Computed values

When ScBiO4 (space group Cmmm) (+1% biaxial strain in the (010) plane, other dimensions held) is calculated with MN12-SX, the onset of strong absorption (10 per μm) is 3.278 eV, the reflectance at 589 nm is 15.42 %, the refractive index at 589 nm is 2.293, the extinction coefficient at 589 nm is 0.002, the refractive index at 193 nm is 2.162 and the extinction coefficient at 193 nm is 0.567.
In experiments on VNi3 (I4/mmm), the volume is 11.31 Å³/atom (diffraction). When VNi3 (space group R-3m) is calculated with PET-OMat-S (machine-learned potential), the volume is 11.2 Å³/atom.
In experiments on Cu2Se (F-43m), the volume is 16.60 Å³/atom (diffraction). When Cu2Se (space group Pn-3m) is calculated with SOGGA11, the volume is 24.8 Å³/atom.
We ran r²SCAN on Hf4CO2N (space group P4/mmm) and found that its density of states within about 0.4 eV of the Fermi level is 0.338 states/eV per atom.
When MgSnS2 (space group P4/nmm) is calculated with PET-OMAD-S (machine-learned potential) (remark: doubtful: it relaxed to a cell whose proportions differ from the given one's by over 8%), the formation energy is -0.93 eV/atom.
When Ga4NAs3 (space group P3m1) (on the lattice of Ga4NP3) is calculated with r²SCAN, the density of states within about 0.2 eV of the Fermi level is 0.050 states/eV per atom.
We ran WC on Ca2Sn3O8 (space group C2/m) and found that its computed smallest direct gap is 2.868 eV.
When BaSr2GaO4F (space group I4/mcm) is calculated with HSE06+BSE, the binding energy of the lowest direct exciton is 0.710 eV, the energy of the lowest bright exciton is 5.139 eV and the refractive index at 589 nm with excitons is 1.905.